First-principles data

Crystal & Symmetry & Functional & Static dielectric constant & lab value \\
\hline
Sr2AlTaN4 & I-4 & HSE06 hybrid DFT & 14.2 & - \\
CsTaO3 & P4mm & r2SCAN meta-GGA & 15.3 & - \\
Ruddlesden–Popper Sr3Ti2O7 & - & r2SCAN meta-GGA & 131.1 & static permittivity = 57.9 (Ruddlesden-Popper n=2, ceramic, 300 K, dielectric measurement) \\
IrAsS3 & Pnma & HSE06+D3 & 23.4 & - \\
CsSbO3 & C2/m & PBE0 & 10.7 & - \\
columbite-type MnV2O6 & - & PBEsol+U & 27.8 & - \\
NbVO4 & I4_1md & r²SCAN, with HSE06's ε∞ & 188.8 & - \\
ordered Sr2Ge0.5Si0.5B2O7 & P-4 & r2SCAN meta-GGA & 10.0 & - \\